With GGA-PBEsol, we obtain for GaIn2As2Sb (P3m1) a lattice parameter along the a axis of 4.309 Å, a c lattice constant of 21.24 Å, a crystal density of 5.552 g/cc and a mean nearest-neighbour distance of 2.605 Å.

Calculations on TiHfPb2O6 (Fm-3m) with GGA-PBEsol yield a softest optical mode frequency at q = 0 (negative if unstable) of -136.2 1/cm.

With GGA-PBEsol, we obtain for LuF3 (P-3m1) (under +1.5% shear between [1-100] and [11-20]) (remark: without LO-TO splitting) a maximum zone-center phonon frequency (no LO-TO splitting) of 450 1/cm. In the lab, unstrained LuF3 (Pnma) shows a highest zone-centre phonon of 528 cm⁻¹ (295 K, polarized Raman).

Calculations on a 2D form of PtSe with LDA yield an E_vac − EF of 5.20 eV.